With BLYP, we obtain for AlIn2N2P in P3m1 a computed bandgap of 0.00 eV.
With DFT (PBEsol), we obtain for IrPd8 in I4/mmm a theoretical density of 13.30 g/cc, an average distance from each atom to its closest neighbor of 2.714 Å, a lattice constant a of 8.208 Å, a cell parameter along the c axis of 3.866 Å and an average distance from the Pd site to its 12 nearest neighbors of 2.737 Å.
Calculations on MnCoNi14 in Amm2 (ε_[010] = -2.4%, uniaxial) with MEAM (force field) yield a volume of 10.9 Å³/atom.
In experiments on unstrained BaPtSi3 (I4mm), a = 4.409 Å (X-ray powder diffraction). With r2SCAN meta-GGA, we obtain for BaPtSi3 in I4mm ((001) biaxial strain, ε = -1.5%) a lattice constant a of 4.356 Å, a cell parameter along the c axis of 10.20 Å, a theoretical density of 7.153 g/cc, an average distance from each atom to its closest neighbor of 2.635 Å, a shortest center-to-vertex distance in the Pt coordination polyhedron of 2.441 Å and a distance from platinum to the furthest atom in its first coordination sphere of 2.596 Å.
With DFT (PBEsol), we obtain for SnSi8C in R3m a volume of 19.2 Å³/atom.
Calculations on palmierite-type strontium orthovanadate ((0001) biaxial strain, ε = +1.5%) with r2SCAN meta-GGA yield a conduction-band effective mass of 2.22 m_e.
With DFT-LDA, we obtain for FeNi5 in Cmmm (remark: doubtful: it includes the strain energy of another functional's geometry) an E_f of -0.04 eV per atom.
Calculations on Mg3LuSc2N3O3 in C2/m with HSE06 hybrid DFT yield a conduction-band effective mass of 0.29 m_e.
Calculations on NiAu2InBi in P3m1 with MACE-MPA-0 (machine-learned potential) yield a B0 of 59 GPa.
Calculations on GdHgAsO in P4/nmm with DFT (PBEsol) yield a largest on-site spin moment of 6.757 Bohr magnetons.
With HSE06 hybrid DFT, we obtain for Pd2Ga in I4/mcm a lowest ω_opt(Γ) (< 0 if imaginary) of 74.22 cm-1.
Calculations on SnAsS3 in C2/m with TPSS (remark: doubtful: it includes the strain energy of another functional's geometry) yield an E_f of -0.19 eV per atom.
Calculations on CuAgSbO3 in Pc with DFT (PBEsol) yield a volume of 13.1 Å³/atom.
Calculations on Ti3Cu4SiGe in P-6 with vdW-DF-C09 yield a D(E) averaged from about 0.2 eV below to about 0.2 eV above EF of 0.474 states/eV per atom.
Calculations on CdTiVO4 in Cm (on the lattice of MnTiVO4) with r2SCAN meta-GGA yield a net spin moment of 0.43 μB per atom.
When unstrained Cu2CdGeSe4 (I-42m) is measured, the band gap is 1.29 eV (300 K). Calculations on stannite copper cadmium germanium selenide in I-42m (ε_[110] = -2.4%, uniaxial) with HSE06 hybrid DFT yield a computed bandgap of 0.86 eV.
With r2SCAN meta-GGA, we obtain for InGa2AlAs4 in I-4 an E_f of -0.48 eV per atom.
With rev-vdW-DF2, we obtain for zinc tetracyanoborate in P-3m1 an elastic stiffness constant C33 of 29.90 GPa, an elastic stiffness constant C44 of 5.82 GPa and a VRH Poisson's ratio of 0.334.
Experiment gives unstrained Hf2InC (211 MAX phase, P63/mmc) a band gap of 0 eV (a metal, no gap). Calculations on Hf2InC MAX phase in P63/mmc (-1% uniaxial strain along [1-100]) with vdW-DF2 yield a computed bandgap of 0.00 eV.
With r2SCAN meta-GGA, we obtain for Ni6CuAu in P2/m a net spin moment of 0.48 μB per atom.
Calculations on Ta5Mn4Co in P4/mmm with PET-OMat-S (machine-learned potential) yield an E_f of -0.25 eV per atom.
Calculations on Au2ZnIn3 in Pn-3m (on the lattice of Au2Al3Zn) with HSE06 hybrid DFT yield a B0 of 208 GPa.
Calculations on In2GeS4 in I-4m2 (under 8 GPa) with DFT (PBEsol) yield a computed bandgap of 0.00 eV.
Calculations on 2H-germanium carbide (biaxially strained by -2.25% in the (0001) plane, cell otherwise fixed) with GLLB-SC yield a computed bandgap of 3.63 eV.